Simulation summary

- BeSe in P42/mnm: HSE06 volume 17.9 Å³ per atom
- Cs2TcO3F3 in P3m1: r2SCAN+rVV10 volume 17.8 Å³ per atom
- Ta<sub>12</sub>InGa<sub>3</sub>C<sub>8</sub>Sb in P3m1, No. 156: r²SCAN volume 13.9 Å³ per atom
- AlMo<sub>3</sub>Si<sub>2</sub>ON<sub>8</sub>H<sub>3</sub> in Cm, No. 8: r2SCAN+rVV10 volume 9.5 Å³ per atom
- LiTeO<sub>2</sub>Br in P2<sub>1</sub>/m, No. 11: r2SCAN+rVV10 volume 17.1 Å³ per atom
- CaScSiO<sub>4</sub>(OH) in P2<sub>1</sub>2<sub>1</sub>2<sub>1</sub>, No. 19, no spin: r²SCAN volume 10.7 Å³ per atom
- SrCaCoAlO5 in P212121: r²SCAN volume 12.5 Å³ per atom
- aluminum vanadate (AlVO<sub>4</sub>) in P3<sub>1</sub>21, No. 152: r²SCAN volume 15.5 Å³ per atom
- CsZr10O4N8 in P2/m: r²SCAN volume 14.0 Å³ per atom
- molybdenum trioxide (MoO<sub>3</sub>) in P2<sub>1</sub>2<sub>1</sub>2<sub>1</sub>, No. 19: r2SCAN+U volume 13.2 Å³ per atom; vs measured: MoO3 (Pnma): volume 12.69 Å³/atom (diffraction)
- Zr2Mn2FeSi in Cmcm: r²SCAN volume 15.2 Å³ per atom
- Bi<sub>2</sub>Mg<sub>6</sub>O<sub>9</sub> in P-1, No. 2: r²SCAN volume 11.6 Å³ per atom
- ZnMo<sub>2</sub>O<sub>7</sub> in Pa-3, No. 205: r²SCAN volume 17.6 Å³ per atom
- Zn7Be24GeTe32 in Cm: r2SCANh volume 24.2 Å³ per atom
- NiAl2O in I-4m2: r²SCAN volume 11.8 Å³ per atom
- Ca<sub>4</sub>SnO<sub>2</sub> in Pnma, No. 62: r²SCAN volume 22.7 Å³ per atom
- Na3LiWO5 in P-1: r²SCAN volume 11.3 Å³ per atom
- CuSb(PO4)2 in C2/m: r²SCAN volume 14.0 Å³ per atom
- Sc<sub>2</sub>Zr<sub>2</sub>C<sub>3</sub> in C2/m, No. 12: r²SCAN volume 15.0 Å³ per atom
- monoclinic NaSc8HfW3C9F6 in Cm: r²SCAN volume 12.8 Å³ per atom
- Ta<sub>5</sub>AlC<sub>6</sub> in C2/m, No. 12: r²SCAN volume 10.9 Å³ per atom
- Nb<sub>3</sub>VO<sub>6</sub>(SO<sub>4</sub>)<sub>4</sub> in P-1, No. 2: r2SCAN+rVV10 volume 14.8 Å³ per atom
- Sb<sub>10</sub>F<sub>29</sub> in Cm, No. 8: r2SCAN+rVV10 volume 15.8 Å³ per atom
- BiPdZr8As3Te8 in R-3m: r²SCAN volume 25.9 Å³ per atom